crystal  space group  case  lab value  method  remark  calculated band gap [eV]
barium strontium tin oxide BaSrSnO4  No. 36  -  -  r2SCAN0  -  5.6
In3Ga2SbAs4  No. 8  -  -  B1WC  -  0.2
Ag2CdSiS2Se2  No. 5  uniaxial [010] strain of +0.8%  -  MGGAC  -  1.6
In2AlN2As  No. 156  biaxially strained by -1% in the (0001) plane  -  HSE06  -  0.0
rock-salt BaO  Fm-3m  +4.5% shear strain between [001] and [110]  unstrained BaO (Fm-3m): band gap 4.2 eV (single crystal)  rMGGAC  -  2.5
face-centered cubic argon  -  at p = 1.5 GPa  Ar (Fm-3m) at ambient pressure: band gap 14.2 eV (exciton series limit in absorption and reflection)  DSH  -  14.4
potassium iridium telluride KIrTe2  No. 166  -  -  DD-r2SCANH  -  1.5
copper metasilicate  No. 51  biaxially strained by -1.6% in the (001) plane  unstrained CuSiO3 (dehydrated dioptase, R-3): band gap 3.52 eV (powder, 300 K, UV-VIS reflectance)  HSE06+D3(BJ)  not the ground state  3.8
Hf2Zr2Se7Te  No. 6  +1.5% axial strain along [100] at fixed cross-section  -  B3PW91  -  0.9
HfS2  -  sheet  -  HSE06  -  2.2
yttrium rhodium phosphide YRh2P2  No. 129  -  -  rSCAN  -  0.0
aluminum vanadate  No. 141  at the lattice parameters of ScVO4  -  HSE06  -  4.1
CaAgGa3  I4mm  on the lattice of BaAgGa3  -  SCAN+rVV10  -  0.0
Sb2InSn  No. 123  biaxially strained by -3% in the (001) plane  -  optB88-vdW  -  0.0
C26H12F6P2S4  No. 2  -  -  HSE06+D3(BJ)  -  1.7
Y3ScGa2Se6  Cm  -  -  HISS  -  0.0
Nb7Ti intermetallic  No. 139  -  Nb0.875Ti0.125 (alloy, Im-3m): band gap 0 eV (a metal, no gap)  HSEsol  -  0.0
NiCo2S4  Fd-3m  -3% biaxial strain in the (001) plane, other dimensions held  unstrained NiCo2S4 (spinel, Fd-3m): band gap 0 eV (metallic, no gap)  r2SCAN  -  0.0
La3Au2 intermetallic  No. 167  -  -  r2SCAN+SOC  -  0.0
Rh4BiP3S4  No. 146  -  -  PBEsol  -  1.0
zirconium silicide Zr3Si  No. 221  -  Zr3Si (Ti3P type, P42/n): band gap 0 eV (a metal, no gap)  HSE12  -  0.0
TiAu4 intermetallic  No. 87  +1.5% axial strain along [100] at fixed cross-section  -  HISS  -  0.0
lead niobium titanium oxide Pb3Nb2TiO9  No. 164  -  -  HISS  -  0.0
Pb4SnSe2Te3  No. 166  -  -  r2SCAN  -  0.6
copper aluminum selenide CuAl5Se8  No. 216  at the lattice parameters of CuCr5Se8  -  HSE06  -  1.9
Ti3VMoN5  R3m  -  -  PBEsol  -  0.0
Ni2AgCu5  C2/m  +2% biaxial strain in the (010) plane, other dimensions held  -  HSE06  -  0.0
AsSeBr  No. 186  -  -  rev-vdW-DF2  -  1.0
titanium zinc gallium germanide Ti10Zn8GaGe  No. 139  -  -  SG4  -  0.0
strontium indium selenide Sr2In2Se5  No. 46  -  -  HSE06  -  0.8
C6H10N2O4  Ibam  at 2 GPa  -  r2SCAN  -  1.6
K2BaMnV2O8  P-3m1  +2% biaxial strain in the (11-20) plane, other dimensions held  -  HSE06  -  4.0